Calculated properties

r2SCAN meta-GGA gives suolunite (Ca2Si2O5(OH)2·H2O) in Fdd2 a gap slope with pressure of 98.4 meV/GPa, a calculated gap slope with log volume of -6.31 eV, a calculated least direct gap slope with log volume of -6.31 eV and a hydrostatic bulk modulus of 64.1 GPa.
When Sb2Se3 (Pnma) is measured, the pressure slope of the gap is -140 meV/GPa and the bulk modulus is 30 GPa (powder, pressure-volume equation of state). r2SCAN+rVV10 predicts that Sb2Se3 in No. 12 has a gap slope with pressure of -82.6 meV/GPa, a calculated gap slope with log volume of 2.16 eV, a calculated least direct gap slope with log volume of 1.66 eV and a hydrostatic bulk modulus of 26.1 GPa.
r2SCAN+U gives Mn2FeNbO6 in R3 a gap slope with pressure of -2.4 meV/GPa, a calculated gap slope with log volume of 0.40 eV, a log moment slope with log volume of 0.12 and a hydrostatic bulk modulus of 164 GPa.
r2SCAN+rVV10 gives Sr4BiNTe in No. 63 a gap slope with pressure of -66.1 meV/GPa, a calculated gap slope with log volume of 2.77 eV, a calculated least direct gap slope with log volume of 2.62 eV and a hydrostatic bulk modulus of 41.8 GPa.
r2SCAN meta-GGA predicts that SiP2O7 in P21/c has a gap slope with pressure of 64.4 meV/GPa, a calculated gap slope with log volume of -11.9 eV, a calculated least direct gap slope with log volume of -11.9 eV and a hydrostatic bulk modulus of 185 GPa.
r2SCAN+rVV10 predicts that GaCl2 in No. 52 has a gap slope with pressure of -326 meV/GPa, a calculated gap slope with log volume of 5.36 eV, a calculated least direct gap slope with log volume of 5.46 eV and a hydrostatic bulk modulus of 16.4 GPa.
r2SCAN meta-GGA predicts that CsAgAlF6 in No. 62 has a gap slope with pressure of 34.6 meV/GPa, a calculated gap slope with log volume of -1.58 eV, a calculated least direct gap slope with log volume of -1.57 eV, a log moment slope with log volume of -0.37 and a hydrostatic bulk modulus of 45.5 GPa.
r2SCAN+rVV10 predicts that SnGe7Te8 in No. 160 has a gap slope with pressure of -120 meV/GPa, a calculated gap slope with log volume of 4.13 eV and a hydrostatic bulk modulus of 34.4 GPa.
r2SCAN meta-GGA predicts that Ca3MgO4 in No. 65 has a gap slope with pressure of -6.1 meV/GPa, a calculated gap slope with log volume of 0.76 eV, a calculated least direct gap slope with log volume of 0.41 eV and a hydrostatic bulk modulus of 125 GPa.
r2SCAN meta-GGA predicts that SrMg2O3 in No. 71 has a gap slope with pressure of 41.1 meV/GPa, a calculated gap slope with log volume of -5.02 eV, a calculated least direct gap slope with log volume of -5.02 eV and a hydrostatic bulk modulus of 122 GPa.
r2SCAN meta-GGA gives Sr2Sn(OH)8 in P21/c a gap slope with pressure of 79.1 meV/GPa, a calculated gap slope with log volume of -4.62 eV, a calculated least direct gap slope with log volume of -4.67 eV and a hydrostatic bulk modulus of 58.4 GPa.
r2SCAN+rVV10 predicts that C3H3KO3 in No. 14 has a gap slope with pressure of -83.7 meV/GPa, a calculated gap slope with log volume of 1.19 eV, a calculated least direct gap slope with log volume of 0.56 eV and a hydrostatic bulk modulus of 14.2 GPa.
r2SCAN+rVV10 gives LiPdCl4 in P-1 a gap slope with pressure of -28.4 meV/GPa, a calculated gap slope with log volume of 0.60 eV, a calculated least direct gap slope with log volume of 0.67 eV, a log moment slope with log volume of 0.10 and a hydrostatic bulk modulus of 21.1 GPa.
r2SCAN meta-GGA predicts that Li2MgBr4 in No. 65 has a gap slope with pressure of 73.5 meV/GPa, a calculated gap slope with log volume of -1.62 eV, a calculated least direct gap slope with log volume of -1.62 eV and a hydrostatic bulk modulus of 22.0 GPa.
r2SCAN+rVV10 predicts that InBr2 in Pnna has a gap slope with pressure of -343 meV/GPa, a calculated gap slope with log volume of 5.26 eV, a calculated least direct gap slope with log volume of 5.26 eV and a hydrostatic bulk modulus of 15.4 GPa.
r2SCAN meta-GGA predicts that Sr3O2(PO4) in No. 36 has a gap slope with pressure of -8.0 meV/GPa, a calculated gap slope with log volume of 0.47 eV, a calculated least direct gap slope with log volume of 0.47 eV, a log moment slope with log volume of 0.17 and a hydrostatic bulk modulus of 59.0 GPa.
In experiments on PtO2 (Pa-3), the bulk modulus is 314 GPa. r2SCAN meta-GGA predicts that β-PtO2 has a gap slope with pressure of 16.7 meV/GPa, a calculated gap slope with log volume of -3.90 eV, a calculated least direct gap slope with log volume of -4.79 eV and a hydrostatic bulk modulus of 234 GPa.
r2SCAN+rVV10 predicts that Bi2ZnO4 in C2/m has a gap slope with pressure of -23.2 meV/GPa, a calculated gap slope with log volume of 1.18 eV, a calculated least direct gap slope with log volume of 1.38 eV and a hydrostatic bulk modulus of 50.7 GPa.
r2SCAN meta-GGA gives GaSnF5 in No. 71 a gap slope with pressure of -65.9 meV/GPa, a calculated gap slope with log volume of 5.05 eV, a calculated least direct gap slope with log volume of 2.93 eV and a hydrostatic bulk modulus of 76.7 GPa.
r2SCAN meta-GGA predicts that β-K2SO4 has a gap slope with pressure of 174 meV/GPa, a calculated gap slope with log volume of -6.00 eV, a calculated least direct gap slope with log volume of -6.00 eV and a hydrostatic bulk modulus of 34.5 GPa.
r2SCAN meta-GGA predicts that La2ZrS5 in No. 62 has a gap slope with pressure of -5.3 meV/GPa, a calculated gap slope with log volume of 0.40 eV, a calculated least direct gap slope with log volume of 0.40 eV and a hydrostatic bulk modulus of 75.4 GPa.
r2SCAN+U predicts that LaMoO4 in No. 15 has a gap slope with pressure of -8.5 meV/GPa, a calculated gap slope with log volume of 1.10 eV, a calculated least direct gap slope with log volume of 1.21 eV, a log moment slope with log volume of 0.21 and a hydrostatic bulk modulus of 129 GPa.
r2SCAN meta-GGA gives RbVO2(IO3)2 in P-1 a gap slope with pressure of -42.3 meV/GPa, a calculated gap slope with log volume of 0.94 eV, a calculated least direct gap slope with log volume of 0.87 eV and a hydrostatic bulk modulus of 22.2 GPa.
r2SCAN meta-GGA predicts that perovskite YGaO3 has a gap slope with pressure of 59.7 meV/GPa, a calculated gap slope with log volume of -12.0 eV, a calculated least direct gap slope with log volume of -12.0 eV and a hydrostatic bulk modulus of 201 GPa.